First-principles data

In the lab, WS2 (R3m) at ambient pressure shows a volume of 17.74 Å³/atom (diffraction). When rhombohedral tungsten(IV) sulfide (under 0.5 GPa) is calculated with GFN1-xTB (tight binding), the volume is 16.8 Å³ per atom.

We ran GFN1-xTB (tight binding) on PdCo3Si8 (Cmmm, #65) (under 4 GPa) and found that its volume is 14.0 Å³ per atom.